crystal	symmetry	case	theory	result	expt.
zinc-blende SnC(110) slab	-	slab thickness 10.8 Å, H-passivated	MS2	EA 2.97 eV	-
Ga5As4Sb	R3m	(11-20) surface, 8.1 Å film	DFT-PBEsol	surface energy σ 0.61 J/m^2	-
orthorhombic WTe2	-	sheet, N = 2 layers	DFT (LDA)	workfunction 4.51 eV	WTe2 (Pmn21): work function 4.9 eV ((001) face, laser ARPES)
In2NAs(11-20) slab	#156	7.7 Å thin film	DFT-PBEsol	valence band maximum below the vacuum level 4.95 eV	-
Pd2GeSi	Pmc21	(010) surface, 18.5 Å film	PET-OMat-S (machine-learned potential)	surface energy σ 1.28 J/m^2	-
ordered AlP0.6As0.4(11-20) slab	#160	7.9 Å thin film	DFT-r2SCAN	EA 4.26 eV	-
NaCl-type NdN	-	-	PET-OMat-S (machine-learned potential)	V/N 17.2 Å³/atom	volume 16.58 Å³/atom (diffraction)
α-NiS	P63/mmc	(11-20) surface, 3.4 Å film	DFT (LDA)	workfunction 5.25 eV	-